Crystal & Space group & System & Theory & Remark & Volume [Å³ per atom] & experimental value \\
\hline
Zn3Sn5 & Pmmm & - & PBEsol & - & 22.4 & - \\
orthorhombic W-Nb compound W₂Nb & Cmcm & - & PET-MAD-S 1.6 (machine-learned potential) & - & 16.7 & - \\
monoclinic As1 Os1 Se1 & P2₁/c & - & r2SCAN & - & 17.9 & - \\
trigonal Hf3 Se7 Te1 Ti1 & P3m1 & - & r2SCAN+rVV10 & - & 25.2 & - \\
tetragonal barium aluminum oxide (Ba₃Al₂O₆) & I4/mmm & - & PBEsol & - & 14.5 & - \\
tetragonal Sc-Ru-Zn compound ScRuZn₅ & P4/mmm & -2.4% (001) biaxial strain & MS-PBEl & doubtful: the differences between the cells may be largely numerical noise or rounding & 16.6 & - \\
orthorhombic Nb-Mo-W compound NbMo₅W₃ & Imm2 & - & PBEsol & - & 15.6 & - \\
tetragonal Mn-Co-Pd-Ni compound Mn₂CoPdNi₂ & P4/mmm & at a pressure of 4 GPa & r2SCAN & - & 12.4 & - \\
cubic scandium indium nitride (Sc₆In₂N) & Fm-3m & +3% (111) biaxial strain & PET-OMat-S (machine-learned potential) & - & 21.5 & - \\
tetragonal Al1 Na1 O4 Si1 & I-4 & - & r2SCAN & - & 13.3 & Al1 Na1 O4 Si1 (P32): volume = 13.44 Å³/atom (300 K, diffraction) \\
InAlSe3 & Cmc21 & +1.5% biaxial strain in the (010) plane & rev-vdW-DF2 & - & 26.5 & - \\
B2 barium selenide & - & - & MS-B86bl & - & 32.2 & BaSe (Fm-3m): volume = 35.94 Å³/atom (diffraction) \\
rhombohedral Sc-Pd-Au-Ga compound Sc₄PdAu₂Ga & R-3m & - & HSE06 & - & 19.0 & - \\
orthorhombic V-Pd-Pt compound V₂Pd₃Pt₃ & Pmmm & - & r2SCAN & - & 14.6 & - \\
rhombohedral ZnIn₂Se₄ (zinc indium selenide) & R3m & +1% (0001) biaxial strain & rev-vdW-DF2 & - & 27.1 & unstrained ZnIn2Se4 (I-4): volume = 26.60 Å³/atom (diffraction) \\
orthorhombic Be1 Ge2 N4 Zn1 & Aem2 & - & PBEsol & doubtful: it relaxed to a cell whose proportions differ from the given one's by over 8% & 10.4 & - \\
Ni2PdSn2 & P3m1 & - & MACE-MPA-0 (machine-learned potential) & - & 16.8 & - \\
Na2Hg2CaBi2 & R-3m & -1% biaxial strain in the (0001) plane & MACE-MPA-0 (machine-learned potential) & - & 31.4 & - \\
tetragonal Br1 Ca3 Cl2 P1 & P4/mmm & - & WC & - & 26.3 & - \\
orthorhombic Br1 Er1 S1 & Pmmn & - & r2SCAN+D3(BJ) & - & 28.6 & - \\
triclinic nickel manganese niobium oxide (NiMn₂NbO₆) & P1 & - & HSE06 & - & 10.9 & - \\
rhombohedral Ti-Pt-Ni-Al compound TiPtNi₂Al₄ & R3m & - & SevenNet-0 (machine-learned potential) & - & 13.6 & - \\
tetragonal scandium manganese carbide (ScMnC₂) & P4/nmm & - & PET-OMat-S (machine-learned potential) & - & 10.4 & - \\
monoclinic Cu2 Ge1 Hg1 S1 Te3 & Cm & - & MACE-MPA-0 (machine-learned potential) & - & 27.4 & - \\